First-principles data

When Ba3Mg2Bi3 (P-4m2) (at 6 GPa) is calculated with PBE+D3, the calculated band gap is 0.00 eV.
When stannite-type copper manganese tin sulfide (+1.5% biaxial strain in the (001) plane) is calculated with PET-OMat-S (machine-learned potential), the V/N is 20.8 Å³ per atom.
When In2Ga3AsN4 (P1) (+2.4% uniaxial strain along [001], other dimensions held) is calculated with HSE06@PBE, the calculated band gap is 1.01 eV.
We ran PBE on ditantalum silicide (I4/mcm) and found that its theoretical density is 13.28 g/cc, its mean nearest-neighbor separation is 2.609 angstrom, its lattice parameter along the a axis is 6.195 angstrom, its c is 5.080 angstrom and its ⟨dNN⟩ (Si site, 10-fold coordination) is 2.623 angstrom. In the lab, it shows a density of 13.54 g/cm³ (tetragonal, X-ray density) and a = 6.157, c = 5.039 Å (Al2Cu type, tetragonal).
We ran PBE on BaHgTe2 (R-3m) and found that its E_form is -0.75 eV/atom.
We ran WC on In2NP (R3m) (+1% biaxial strain in the (0001) plane) and found that its calculated band gap is 0.00 eV.
We ran PET-MAD-S 1.6 (machine-learned potential) on δ-hafnium(III) nitride and found that its vL (polycrystal) is 5.432 km s⁻¹, its aggregate shear-wave velocity VS is 3.079 km s⁻¹ and its ΘD (elastic) is 450.0 K. In the lab, it shows a Debye temperature of 291 K (NaCl type, 298 K, diffraction, X-ray Debye-Waller factors).
We ran vdW-DF-C09 on NbWO4 (I-4m2) and found that its DOS within ~0.2 eV of EF is 0.233 states/eV per atom.
We ran HSE06 on a 2D sheet of tungsten(IV) selenide (+1% biaxial strain in its plane) and found that its E_vac − E_VBM is 5.50 eV.
We ran PBE on WMoO6 (Amm2) (+1.5% uniaxial strain along [010]) and found that its lattice parameter along the a axis is 7.427 angstrom, its b-axis length is 5.643 angstrom, its c is 5.568 angstrom, its theoretical density is 5.348 g/cc, its mean nearest-neighbor separation is 1.798 angstrom and its minimum first-shell distance around Mo is 1.739 angstrom.
When BAs (P-6m2) is calculated with GLLB-SC, the effective mass of electrons is 0.36 m0.
When cubic indium mononitride is calculated with PET-OMat-S (machine-learned potential), the calculated Vickers hardness (empirical relation) is 8.349 GPa, the vL (polycrystal) is 5.398 km s⁻¹, the aggregate shear-wave velocity VS is 2.885 km s⁻¹ and the ΘD (elastic) is 379.9 K. As measured, InN (P63mc) has a nanoindentation hardness of 8.8 GPa (295 K, nanoindentation on the basal faces). As measured, InN (wurtzite, P63mc) has a Debye temperature of 660 K (calorimetric, calorimetry).